Simulation summary

compound, symmetry, system, method, remark, highest zone-center phonon frequency [cm-1], expt.
InGa2AlAs4, No. 25, -, PBEsol, without LO-TO splitting, 364, -
MgZn7SSe7, P3m1, -, PBEsol, without LO-TO splitting, 335, -
1T-SiTe2, P-3m1, +2.4% biaxial strain in the (0001) plane, LDA, without LO-TO splitting, 324, -
MgCdZn3Se5, No. 160, same cell size and shape as MgCdZn3S5, PBEsol, without LO-TO splitting, 385, -
Cu4GaAl3, P4/mmm, -, MACE-MPA-0 (machine-learned potential), without LO-TO splitting, 345, -
Ga6P2As3Sb, No. 115, "(001) biaxial strain, ε = +3%", HSE06, without LO-TO splitting, 346, -
In3AlAs3Sb, No. 25, -, LDA, without LO-TO splitting, 328, -
BaPdSn, No. 194, -, MACE-MPA-0 (machine-learned potential), without LO-TO splitting, 157, -
TaSe2H, R3m, -, rVV10, without LO-TO splitting, 1188, -
GeClBr, No. 31, -, LDA, without LO-TO splitting, 227, -
FeCo2Sn4, No. 139, -, MACE-MPA-0 (machine-learned potential), without LO-TO splitting, 196, -
In5GaS8, I-4, -, PET-OMAD-S (machine-learned potential), without LO-TO splitting, 324, -
TiAl3-type VPd3, -, "(001) biaxial strain, ε = +1%", r²SCAN, without LO-TO splitting, 210, -
ZrTiTe4, P2/m, +3.6% shear strain between [010] and [100], r2SCAN+D3(BJ), without LO-TO splitting, 250, -
Zr4SnC2As, No. 187, -, PET-OMAD-S (machine-learned potential), without LO-TO splitting, 548, -
KTlSeS, No. 46, "ε_[010] = +2.25%, uniaxial", r²SCAN, without LO-TO splitting, 271, -
Pt2CuAl, I4/mmm, -, PBEsol, without LO-TO splitting, 289, -
beta-As2Te3, No. 166, "(0001) biaxial strain, ε = +0.8%", rVV10, without LO-TO splitting, 179, "unstrained As2Te3 (R-3m): highest zone-centre phonon 198.3 cm⁻¹ (powder, 295 K, Raman scattering)"
Ga2PSb, No. 8, -, PBEsol, without LO-TO splitting, 352, -
PbHg2Zn2Se5, No. 119, -, r²SCAN, without LO-TO splitting, 206, -
Hg4SeTe3, No. 6, same cell size and shape as Cd4SeTe3, PBEsol, without LO-TO splitting, 166, -
Rb4ClBr3, No. 221, -, optB88-vdW, without LO-TO splitting, 108, -
spinel ZnSc2O4, -, -, rigid-ion Morse (force field), without LO-TO splitting, 742, -
Cd3Sn2SeTe4, No. 107, same cell size and shape as Pb3Sn2SeTe4, r²SCAN, "doubtful: a control may not isolate what it is meant to, or may not be quite as described; without LO-TO splitting", 188, -
BaSr2O3, No. 71, -, PBEsol, without LO-TO splitting, 482, -
Au5InF8, No. 119, -, PBEsol, without LO-TO splitting, 456, -
SnGeAs2, I-42d, -, HSE06, without LO-TO splitting, 267, -
GeF3, No. 225, -, r²SCAN, without LO-TO splitting, 629, -
Sn4SiGe3, No. 8, "ε_[001] = -0.5%, uniaxial", PBEsol, without LO-TO splitting, 351, -
InAl4SbAs4, No. 160, "(11-20) biaxial strain, ε = -0.5%", HSE06, without LO-TO splitting, 386, -
TaNbAs4, Cm, -, GAM, without LO-TO splitting, 277, -
Mg3Y6Cu2Ni, No. 65, "(010) biaxial strain, ε = +0.5%", r²SCAN, without LO-TO splitting, 220, -